First-principles data

compound & symmetry & case & method & volume [Å³/atom] & expt. \\
\hline
tetragonal niobium boride Nb$_{3}$B$_{2}$ & P4/mbm, No. 127 & - & r²SCAN+D3(BJ)+SOC & 12.5 & - \\
monoclinic rhodium platinum silicide RhPt$_{2}$Si & C2/m, No. 12 & - & r2SCAN & 14.3 & - \\
tetragonal Li$_{4}$OBr$_{2}$ & I4/mmm, No. 139 & - & PBEsol & 14.7 & - \\
tetragonal intermetallic ScTiNi$_{2}$ & P4/mmm, No. 123 & - & PET-OMat-S (machine-learned potential) & 14.8 & - \\
rhombohedral Al$_{2}$Ga$_{3}$P$_{4}$Sb & R3m, No. 160 & - & PBEsol0+SOC & 21.5 & - \\
trigonal magnesium cadmium zinc selenide Mg$_{2}$CdZnSe$_{4}$ & P3m1, No. 156 & - & r2SCAN & 26.0 & - \\
stannite Cu$_{2}$HgSnSe$_{4}$ & I$\bar{4}$2m, No. 121 & - & HISS & 24.5 & volume 24.25 Å³/atom (diffraction) \\
monoclinic Ga$_{2}$Al$_{2}$As$_{3}$Sb & C2, No. 5 & - & GFN1-xTB (tight binding) & 23.9 & - \\
monoclinic In$_{3}$Bi$_{3}$S$_{2}$Se$_{2}$Te$_{5}$ & Cm, No. 8 & - & r²SCAN+D3(BJ) & 30.6 & - \\
LiNO3 & R32 & - & vdW-DF-cx & 10.2 & - \\
tetragonal CuGeP$_{2}$ & I$\bar{4}$2d, No. 122 & ε$_{biax}$ = +2% in the (001) plane & HSE06 & 19.0 & - \\
tetragonal In$_{5}$P$_{4}$Sb & I$\bar{4}$, No. 82 & - & PET-OMat-S (machine-learned potential) & 28.2 & - \\
PbSi4C5 & I-4 & - & GFN1-xTB (tight binding) & 12.1 & - \\
orthorhombic Cs$_{2}$H$_{4}$AsP & Imm2, No. 44 & - & r²SCAN-L & 22.7 & - \\
orthorhombic lithium indium chloride Li$_{2}$InCl$_{3}$ & Immm, No. 71 & - & optB86b-vdW & 22.1 & - \\
trigonal BaAl$_{2}$SiSn & P3m1, No. 156 & - & r²SCAN+SOC & 27.0 & - \\